Simulation summary

Formula  Symmetry  System  Theory  Mean atomic volume [Å³ per atom]  experimental value
AlB2-type tantalum diboride  -  -  PET-OMat-S (machine-learned potential)  9.2  volume = 8.81 Å³/atom (diffraction)
TlInTe  C2/m  -  GGA-PBEsol  31.8  -
alpha-carbon monoxide  -  -  rev-vdW-DF2  21.1  -
Al₇PSb₆  I4̄m2  +1.5% [100] uniaxial strain  N12  27.4  -
wurtzite beryllium telluride  P6₃mc  -  PET-MAD-S 1.6 (machine-learned potential)  22.7  -
Cr6FeCoB4  Amm2  -  r²SCAN  9.0  -
NiAs-type barium oxide  -  -1.6% (112̄0) biaxial strain  rigid-ion Morse (force field)  20.6  -
AgAl₃Bi₂Se₂  P4̄m2  -  r²SCAN  28.3  -